DFT results

1. α-CsPbBr₃: DFT-PBEsol hole mass (harmonic mean over directions) 0.131 m_e [experiment: CsPbBr3 (Pnma): hole mass = 0.24 m_e (single crystal, angle-resolved photoelectron spectroscopy)]
2. ordered Hf₀.₂₅Ti₁.₇₅BN (No. 8), keeping the HfSn₇B₄N₄ lattice: DFT-PBEsol (remark: doubtful: a control may not isolate what it is meant to, or may not be quite as described) density of states within about 0.4 eV of the Fermi level 0.491 states/eV per atom